Computed values

[PET-MAD-S 1.6 (machine-learned potential)] Cu2ZnGeSe4 [Ama2]: mean atomic volume = 21.8 Å^3/atom; vs expt.: Cu2ZnGeSe4 (I-42m): volume 21.73 Å³/atom (diffraction)
[DFT-r2SCAN] La2Cs2TeSe3 [No. 156], (11-20) biaxial strain, ε = +2% (remark: doubtful): me* = 0.62 m₀
[DFT-r2SCAN] SrB6 [Pm-3m], -0.75% uniaxial strain along [110]: lowest zone-center optical phonon frequency (negative if imaginary) = 167.1 cm^-1
[DFT-PBEsol] GaHg2NaS4 [No. 121], (001) biaxial strain, ε = +1.5%: hole conductivity effective mass (directional harmonic mean) = 0.305 m₀, E_strained − E_unstrained = 1.241 meV per atom, mean in-plane stress (negative in compression) = 0.552 GPa